DFT results

PBEsol+D3(BJ) predicts that monoclinic gold antimonide AuSb4 (C2/c) (remark: doubtful: it includes the strain energy of another functional's geometry) has a formation enthalpy of 0.10 eV/atom.
HSE06+D3(BJ) gives hexagonal Na3Cl2Br (P-6m2) ((0001) biaxial strain, ε = +3%) a theoretical electronic band gap of 5.23 eV.
PET-OMAD-S (machine-learned potential) predicts that Cd2SeTe (P-4m2) has a volume per atom of 31.1 Å³ per atom.
revPBE gives Tl2N2O3S3 (Pm) a volume per atom of 23.6 Å³ per atom.
SevenNet-l3i5 (machine-learned potential) predicts that AuCu5Sn6 (C2/m) has a lowest optical phonon frequency at Γ (imaginary shown as negative) of 22.54 cm^-1.
SevenNet-l3i5 (machine-learned potential) predicts that Ru2FePb (Fm-3m) has a polycrystalline shear modulus in the Voigt-Reuss-Hill approximation of 36.91 GPa, a VRH Young's modulus of 102.4 GPa, a C11 of 180.0 GPa, a C12 of 136.8 GPa, a C44 of 52.89 GPa and a Voigt-Reuss-Hill Poisson ratio ν_VRH of 0.387.
DFT-PBE gives scheelite CaWO4 ((001) biaxial strain, ε = -3%) an average in-plane stress (σ_xx + σ_yy)/2 (tensile > 0) of -5.481 GPa.
PBE+D3(BJ) predicts that HfSnS2Se2 (P3m1) (-3.6% biaxial strain in the (0001) plane) has an energy relative to the unstrained structure of 31.11 meV/atom and an average in-plane stress (σ_xx + σ_yy)/2 (tensile > 0) of -6.157 GPa.
PET-MAD-S 1.6 (machine-learned potential) predicts that orthorhombic ZnGeN2 (Pna21) has a volume per atom of 11.3 Å³ per atom. In experiments on ZnGeN2 (Pna21), the volume is 11.40 Å³/atom (diffraction).
PET-MAD-S 1.6 (machine-learned potential) predicts that wurtzite InAs (P63mc) has a polycrystalline shear modulus in the Voigt-Reuss-Hill approximation of 26.83 GPa, a VRH Young's modulus of 69.46 GPa, a C11 of 94.24 GPa, a C12 of 41.72 GPa, a C13 of 30.86 GPa and a C33 of 111.7 GPa. Experiment gives InAs (F-43m) a shear modulus of 28 GPa and a Young's modulus of 74 GPa.
DFT (LDA) predicts that rhombohedral ordered ZnS0.5Se0.5 (R3m) has a theoretical electronic band gap of 1.25 eV.
DFT (r2SCAN) gives tetragonal neodymium iron oxide Nd2FeO4 (I4/mmm) (remark: doubtful: it includes the strain energy of another functional's geometry) a formation enthalpy of -2.92 eV/atom.
DFT (LDA) gives trigonal gallium aluminum arsenide Ga2AlAs3 (P3m1) a theoretical direct band gap of 0.757 eV.
rev-vdW-DF2 predicts that orthorhombic MoTeO6 (Pmn21) has a volume per atom of 12.2 Å³ per atom.
DFT (r2SCAN) gives hexagonal niobium lead sulfide NbPbS2 (P63/mmc) a ρ of 6.864 g/cm^3, an average nearest-neighbor distance of 2.591 Å, a unit-cell edge length a of 3.380 Å, a cell parameter along the c axis of 17.81 Å and an average of the 6 shortest interatomic distances from the Nb site of 2.482 Å.
DFT-PBEsol predicts that tetragonal KNbO3 (ε_[100] = +1.6%, uniaxial) (remark: without LO-TO splitting) has a highest optical phonon frequency at Γ of 568 cm^-1. Experimentally, unstrained KNbO3 (orthorhombic perovskite, Amm2) has a highest zone-centre phonon of 600 cm⁻¹ (ceramic, 300 K, Raman).